PBE predicts that the bismuth lutetium aluminum oxide Bi₂LuAlO₆ in P4/mmm, tetragonal (at the lattice parameters of Bi₂ScAlO₆) has a density of states within about 0.2 eV of the Fermi level of 0.156 states/eV per atom.
PBE gives intermetallic AuAl₂Bi₂ in C2/c, monoclinic (-1% uniaxial strain parallel to [001]) a density of states within about 0.2 eV of the Fermi level of 0.335 states/eV per atom.
PBE gives the zinc indium lead oxide ZnIn₂PbO₆ in P6̄m2, hexagonal a density of states within about 0.2 eV of the Fermi level of 0.230 states/eV per atom.
PBEsol gives CGe₆Sn in P3m1, trigonal a density of states within about 0.2 eV of the Fermi level of 0.064 states/eV per atom.
vdW-DF-C09 predicts that the aluminum carbide AlC₂ in P6/mmm, hexagonal (at the lattice parameters of AlB₂) has a density of states within about 0.2 eV of the Fermi level of 0.430 states/eV per atom and a mean Fermi velocity of 8.345 10⁵ m/s.
LDA predicts that the chromium manganese telluride CrMnTe₂ in P3̄m1, trigonal has a density of states within about 0.2 eV of the Fermi level of 0.779 states/eV per atom, a mean Fermi velocity of 2.539 10⁵ m/s, a spin polarisation near the Fermi level of -23.19 % and a largest spin moment on one atom of 3.442 μB.
PBE predicts that rocksalt NZr in Fm3̄m, cubic has a density of states within about 0.2 eV of the Fermi level of 0.339 states/eV per atom, a mean Fermi velocity of 10.06 10⁵ m/s, a shear modulus (Hill average) of 151.9 GPa, a Young's modulus (Hill average) of 379.2 GPa, an elastic constant C11 of 536.4 GPa and an elastic constant C12 of 108.1 GPa. In the lab, it shows a shear modulus of 157 GPa (cubic rocksalt), a Young's modulus of 510 GPa (fcc), a C11 of 471 GPa (295 K, neutron scattering) and a C12 of 88 GPa (295 K, neutron scattering).
PBEsol predicts that intermetallic TiNbRu₄Al₂ in P4/mmm, tetragonal has a density of states within about 0.2 eV of the Fermi level of 0.622 states/eV per atom, a shear modulus (Hill average) of 111.1 GPa, a Young's modulus (Hill average) of 288.5 GPa, an elastic constant C11 of 385.6 GPa, an elastic constant C12 of 165.6 GPa and an elastic constant C13 of 165.4 GPa.
PBE predicts that the silver telluride AgTe in Fm3̄m, cubic has a density of states within about 0.2 eV of the Fermi level of 0.550 states/eV per atom, a mean Fermi velocity of 9.053 10⁵ m/s and an energy relative to the Pnma structure of 34.58 meV/atom.
PBE gives the nickel hydride Ni₂H in R3̄m, rhombohedral (+0.5% uniaxial strain parallel to [0001]) a density of states within about 0.2 eV of the Fermi level of 1.169 states/eV per atom, a mean Fermi velocity of 2.148 10⁵ m/s, a spin polarisation near the Fermi level of -53.65 %, a largest spin moment on one atom of 0.216 μB, an energy relative to the unstrained cell of 0.146 meV/atom and a uniaxial stress, positive in tension of 1.184 GPa.
PBE+D3(BJ) predicts that ReS₂Te₂V in P6̄m2, hexagonal has a density of states within about 0.2 eV of the Fermi level of 0.533 states/eV per atom.
RPBE gives the nickel silicide NiSi in Pmmn, orthorhombic (biaxial ε∥ = +2.4%, (100) plane) a density of states within about 0.2 eV of the Fermi level of 0.270 states/eV per atom and a mean Fermi velocity of 5.554 10⁵ m/s.
PBE gives C16 NiZr₂ (-3% uniaxial strain parallel to [100]) a density of states within about 0.2 eV of the Fermi level of 1.075 states/eV per atom, an energy relative to the unstrained cell of 3.509 meV/atom and a uniaxial stress, positive in tension of -1.968 GPa.
PBE predicts that the titanium chromium carbide TiCrC₂ in R3̄m, rhombohedral (biaxial ε∥ = +1.5%, (112̄0) plane) has a density of states within about 0.2 eV of the Fermi level of 0.476 states/eV per atom and a mean Fermi velocity of 2.862 10⁵ m/s.
PBEsol gives Rb2Cu2Cl3Br3 in Cm (+2% uniaxial strain along [100], other dimensions held) a density of states within about 0.2 eV of the Fermi level of 0.692 states/eV per atom.
LDA gives AgZn in Fd-3m a density of states within about 0.2 eV of the Fermi level of 0.237 states/eV per atom and a mean Fermi velocity of 14.44 10⁵ m/s.